Crystal  Symmetry  System  Method  Computed E_gap [eV]  experiment
HgZnGeTe4  C2  -  HSE06  0.90  -
(110) In2PBi surface  I-42d  6.7 Å thin film  evGW0@r2SCAN  1.11  -
imiterite (HgAg2S2)  P2_1/c  (010) surface plane, 11.8 Å thin film  HSE12s  1.74  -
barium platinum sulfide Ba6PtS5  C2/m  -  SCAN+rVV10  2.85  -
iridium zinc boride Ir2Zn2B  P4/mbm  -  HSE06  0.00  -
kesterite SnZnAgCuS4  -  -  HLE17  0.70  SnZnAgCuS4 (I-4): band gap = 1.57 eV (film, reflectance)
Li2Rb2SiO4  P-1  -  PBEsol+D3  4.01  -
(11-20) ordered Cd0.75Hg0.25S0.5Se0.5 surface  R3m  10.5 Å thin film  HSE06  1.92  -
(010) ordered In0.2Ga0.6Al0.2P surface  Cm  5.9 Å thin film  LDA  0.56  -
CuAgHgSiS4  I-4  -  r2SCANh  1.33  -
BaNiGa2  R-3m  (10-10) surface, 7.2 Å film  WC  0.00  -
Sb4SiSe7S  R3m  -  TPSSh  1.10  -
calcium metaniobate (CaNb2O6)  P-31m  -  HSE06  5.16  -
radium strontium cadmium antimonide RaSrCdSb2  Cmc2_1  -  WC  0.42  -
hafnium aluminum arsenide Hf6AlAs2  P-62m  (10-10) surface plane, 6.3 Å thin film  PBEsol  0.00  -
copper tin gallium oxide CuSn2GaO4  C2/m  -  HISS  2.17  -
lithium calcium arsenide LiCaAs  Pnma  (001) surface plane, 11.8 Å thin film  PBEsol  0.79  -
ScSeCl  Pmmn  atomically thin sheet, 2 ML  HSE06+D3  2.41  -
strontium vanadium oxide SrV3O8  C2/m  (100) surface plane, 8.6 Å thin film  HSE06  2.40  -
zirconium zinc oxide Zr3Zn2O  P4_132  -  r²SCAN  0.00  -
2H-barium nickelate  P6_3/mmc  -  PBEsol+U  1.56  -
RhCoZnSn  F-43m  (110) surface, 4.3 Å film  HISS  0.00  -
(010) Ti2N2S surface  Cmc2_1  8.9 Å thin film  PBEsol  1.59  -
(010) Al2InAsSb2 surface  Imm2  19.4 Å thin film  PBEsol+SOC  0.54  -